Computed values

[DFT (PBEsol)] beta-Si3N4 (P63/m), +0.5% biaxial strain in the (0001) plane (remark: without LO-TO splitting): highest phonon wavenumber at q = 0 (without LO–TO splitting) = 1032 1/cm; vs measured: unstrained Si3N4 (beta, P63/m): highest zone-centre phonon 1045 cm⁻¹ (ceramic, 300 K, micro-Raman)
[optPBE-vdW] TiRuNiAl (F-43m, cubic): formation energy from the elements = -0.7 eV atom⁻¹
[LAK] Nb4Ru3Mo2 (P-3m1, trigonal) (remark: doubtful: the average over energy may be far from the value at the Fermi level itself, and can even change the other way): D(E) averaged from about 0.2 eV below to about 0.2 eV above E_F = 0.814 states/eV per atom
[AM05] YZrIn2 (Fm-3m, cubic): D(E) averaged from about 0.2 eV below to about 0.2 eV above E_F = 1.245 states/eV per atom, average Fermi velocity = 2.849 10⁵ m/s
[HSE12s] ZrMoSi4C6 (Pmm2, orthorhombic): computed band gap = 0.0 eV
[PET-OMAD-S (machine-learned potential)] La2PdZn (Amm2, orthorhombic) (remark: doubtful: it relaxed to a cell whose proportions differ from the given one's by over 8%): incompressibility = 61 GPa
[DFT (PBEsol)] CsCoS2 (Immm, orthorhombic), -3.6% axial strain in the [001] direction: computed band gap = 0.0 eV
[r2SCAN meta-GGA] HfPdNi (I4mm, tetragonal): formation energy from the elements = -0.6 eV atom⁻¹
[HSE06 hybrid DFT] tristrontium silicate (P-43m, cubic) (remark: doubtful: two programs disagree under PBEsol): formation energy from the elements = -3.0 eV atom⁻¹
[HSE06+D3] Li2HfBr6 (P-31m, trigonal): lowest zone-centre optic mode frequency (negative when imaginary) = 61.02 1/cm
[DFT (PBEsol)] Cd2HgSeTe2 (P3m1, trigonal): average volume per atom = 32 Å³/atom
[HISS] calcium orthostannate (Pbam, orthorhombic), (001)-plane biaxial strain: +3% (remark: without LO-TO splitting): highest phonon wavenumber at q = 0 (without LO–TO splitting) = 635 1/cm
[DFT (PBEsol)] LaYMn2Co2Sb4 (C222, orthorhombic): lowest zone-centre optic mode frequency (negative when imaginary) = -40.59 1/cm
[HSE06+D3(BJ)] K2ThBr6 (P-31m), -1% uniaxial strain along [11-20] (remark: doubtful: the k-points may have missed a band edge, or a crossing of bands): computed band gap = 5.6 eV
[DFT (PBEsol)] MoB2 (P63/mmc): D(E) averaged from about 0.4 eV below to about 0.4 eV above E_F = 0.267 states/eV per atom, shear modulus (VRH average) = 233.2 GPa, E_VRH = 561.5 GPa, C11 = 594.4 GPa, C12 = 138.4 GPa, C13 = 171.6 GPa; vs measured: MoB2 (phase not stated): Young's modulus 569 GPa
[SOGGA] kesterite Ag2ZnSiS4: average ε_∞ = 6.745, static refractive index n(0) averaged over directions = 2.597, birefringence Δn (n_e − n_o) = -0.085
[DFT (PBEsol)] Ti6Mn4CoPd (I4/mmm): incompressibility = 195 GPa
[TM] MgHgZnSe3 (Pmm2) (remark: doubtful: it includes the strain energy of another functional's geometry): formation energy from the elements = -0.6 eV atom⁻¹
[revTPSS] MgTiN2 (R-3m, rhombohedral), external pressure of 4.5 GPa: average volume per atom = 10 Å³/atom
[vdW-DF2] In4BiSb3 (P-43m, cubic), +2.4% axial strain in the [001] direction: average volume per atom = 41 Å³/atom
[DFT (PBEsol)] TlFeB2O6 (R-3, rhombohedral) (remark: not the ground state): conduction-band effective mass = 1.30 mₑ
[DFT (PBEsol)] Al4B2N4AsP (Cm, monoclinic): conduction-band effective mass = 0.31 mₑ
[r2SCAN+SOC] Ba2PdGe (Amm2, orthorhombic): formation energy from the elements = -0.7 eV atom⁻¹
[HSE06 hybrid DFT] Cs2CaMgAs2 (P-4m2): average volume per atom = 34 Å³/atom